face-centered cubic Co, (110) surface, 6.2 Å slab by DFT (LDA) → E_vac − E_F 4.9 eV [expt.: Co (fcc, Fm-3m): work function = 5 eV]
InAlS3 (space group Cm), sheet, 1 layer by PBE+D3 → harmonic average of the effective mass of holes over crystal directions 0.535 m_e
alpha-PbO2-type GeO2, (100) surface, 4.3 Å slab by DFT-PBE (remark: doubtful: it includes the strain energy of another functional's geometry) → surface energy σ 1.3 J/m^2
ordered W0.25Mo0.75 (space group Immm), Ta-for-Mo substitution (TaMo) (next to 6 Mo and 2 W), 3.7% Ta substitution by DFT-PBEsol → density of electronic states g(E) within roughly 0.4 eV on either side of the Fermi level 0.579 states/eV per atom
HfSiC2 (space group R3m), (11-20) surface, 8.3 Å slab by DFT-PBE → CBM depth below vacuum 3.0 eV
AlIn2Ga2P5 (space group I-4m2) by DFT-PBE → calculated width of the largest electronic gap close to E_F 1.052 eV, calculated energy gap between occupied and unoccupied states 1.052 eV
IrCuAl2, (110) film, about 8 Å thick by DFT-PBE → E_vac − E_F 4.8 eV
Sn4S4Te3Se, ultrathin sheet by DFT-PBEsol (remark: doubtful) → E_vac − E_F 5.5 eV
fcc Ir (space group Fm-3m) by DFT-PBEsol → average volume per atom 14 Å3/atom [expt.: volume = 14.15 Å³/atom (diffraction)]
hexagonal Li3P, (10-10) surface, 14.6 Å slab by DFT-PBE → CBM depth below vacuum 3.5 eV
ordered W0.5Mo0.5S2 (space group Pmma), ultrathin sheet, 1-layer by PBE0@PBE → calculated electronic band gap 3.1 eV [expt.: W0.5Mo0.5S2 (alloy, P63/mmc): band gap = 2.2 eV (1 layer, 300 K, scanning tunnelling spectroscopy)]
Ta2Nb2C3 (space group R3m), (11-20) surface, 6.2 Å slab by DFT-PBE → E_vac − E_F 3.9 eV